formula & symmetry & theory & mean atomic volume [Å³ per atom] & experimental value \\
\hline
ilmenite-type ZnSnO$_3$ & R-3 & PET-OMAD-S (machine-learned potential) & 11.4 & - \\
SrAl$_2$Si$_2$ & P-3m1 & DFT-PBE & 22.7 & - \\
SrNbO3 & P4/mbm & DFT (LDA) & 12.6 & SrNbO3 (Pnma): volume 13.07 Å³/atom (diffraction) \\
MoReS$_4$ & Cm & PBE+D3(BJ) & 17.0 & - \\
ordered Sn$_{0.25}$Ge$_{0.75}$Te & Pm-3m & PET-MAD-S 1.6 (machine-learned potential) & 28.1 & - \\
columbite-type SnO$_2$ & - & DFT-PBEsol & 12.2 & SnO2 (P42/mnm): volume 11.92 Å³/atom (diffraction) \\
ScPb$_2$BiO$_6$ & Amm2 & DFT-r2SCAN & 14.7 & - \\
ThB$_6$ & Pm-3m & r2SCAN+D4 & 9.8 & volume 9.80 Å³/atom (diffraction) \\
CdSe & P63/mmc & DFT-r2SCAN & 23.3 & CdSe (P63mc): volume 28.05 Å³/atom (diffraction) \\
Li$_4$MnVCo$_2$P$_4$ & I-42m & DFT-PBE & 13.9 & - \\
ordered Sn$_{0.25}$Si$_{0.25}$Ge$_{0.5}$ & Cm & PET-OMAD-S (machine-learned potential) & 24.5 & - \\
rock-salt GaAs & - & DFT-PBE & 19.6 & GaAs (F-43m): volume 22.59 Å³/atom (diffraction) \\
Si3GeC4 & P-43m & DFT-PBEsol & 10.7 & - \\
Cs$_2$PdPt$_2$Se$_4$ & Fmmm & DFT-PBEsol & 28.4 & - \\
ordered Cs$_{0.5}$K$_{0.5}$F & P4/mmm & PET-MAD-S 1.6 (machine-learned potential) & 23.7 & - \\
zinc-blende Si$_{0.5}$Ge$_{0.5}$ & - & DFT-r2SCAN & 21.5 & - \\
ZrMoN2 & P-6m2 & SevenNet-0 (machine-learned potential) & 13.1 & - \\
CaGaGeH & P3m1 & revPBE+D3(BJ) & 16.8 & volume 17.90 Å³/atom (diffraction) \\
MgCd3 & Pm-3m & SevenNet-0 (machine-learned potential) & 22.1 & MgCd3 (P63/mmc): volume 21.22 Å³/atom (diffraction) \\
RbW$_2$O$_6$ & Fd-3m & PET-MAD-S 1.6 (machine-learned potential) & 15.2 & - \\
In$_6$As$_2$SbP$_3$ & Cm & DFT-PBE & 24.5 & - \\
hexagonal diamond Sn & P6$_3$/mmc & DFT-PBE & 36.8 & Sn (I41/amd): volume 27.06 Å³/atom (298 K, diffraction) \\
Au$_3$Ag & C2/m & DFT-PBEsol & 16.9 & - \\
CdI2-type HfSe$_2$ & - & r2SCAN+rVV10 & 25.2 & - \\